AgSe3I (Pmna): theory against experiment

Volume. Calculations give 28.5 Å³/atom with r2SCAN+rVV10. In the lab it is 28.29 Å³/atom (diffraction).